Simulation summary

Within DFT (PBE), the (100) surface of tetragonal SrTiO3 (I4/mcm) (11.1 Å film) is found to have an average nearest-neighbour interatomic distance of 2.001 Å, a height difference between the highest and lowest nuclei in the film of 10.40 Å and a minimum distance between any two atoms of 1.766 Å. Within HSE06@PBE, a two-dimensional (2D) nanosheet of SbBiSeTe2 (R3m) (2 layers thick) (remark: doubtful) is found to have an E_vac − E_CBM of 4.27 eV. The (001) surface of NaTmO2 (I41/amd) (5.1 Å thick layer) was studied in DFT (PBE), where its net magnetic moment μ equals 0.50 μB/atom. InSe (Pnnm) was studied in DFT (PBEsol), where its E_form equals -0.47 eV atom⁻¹. Measurements on InSe (R3m) find a formation enthalpy of -118 kJ/mol (at 298 K). V substituting for Re in WReO6 (P4/mmm) (1 in 4) was studied in DFT (PBE) (remark: doubtful: it includes the strain energy of another functional's geometry), where its substitutional energy equals -0.66 eV. A two-dimensional (2D) nanosheet of orthorhombic SnSe (Pnma) (2 layers thick) was studied in rev-vdW-DF2, where its ionization energy equals 4.52 eV. Experiment gives SnSe (orthorhombic (GeS-type, Pnma)) an ionisation energy of 4.92 eV ((100) face, XPS secondary cut-off). Within DFT-LDA, a two-dimensional (2D) nanosheet of SnSSe (Cm) (2 layers thick) is found to have an average electron effective mass of 0.32 m₀. The neutral As vacancy in Tl3Al3P3SbAs2 (P31m) (cell size N_atoms = 36) was studied in HSEsol (remark: doubtful: the step to a band edge, which was taken from another method's bands, may not hold here), where its calculated largest spacing between adjacent energy levels near the Fermi level equals 0.628 eV and its calculated highest occupied to lowest unoccupied eigenvalue gap equals 0.000 eV. Within DFT (r2SCAN), W substituting for Mo in Mo4GaS8 (F-43m) (1 in 8) is found to have a total spin magnetic moment of the cell of 1.94 μ_B and a largest single-site spin moment (m_max) of 0.205 μ_B. Within DFT (PBEsol), ordered Ga0.2Al0.8As (Imm2) is found to have an average volume per atom of 23.0 Å3/atom. The (111) surface of cubic Ag2O (8.1 Å thick layer) was studied in DFT (PBEsol), where its average nearest-neighbour interatomic distance equals 2.044 Å, its height difference between the highest and lowest nuclei in the film equals 6.736 Å and its minimum distance between any two atoms equals 2.016 Å. The (100) surface of Ga2AlNAs2 (I-4m2) (3.8 Å thick layer) was studied in PBEsol+D3(BJ), where its ionization energy equals 4.91 eV.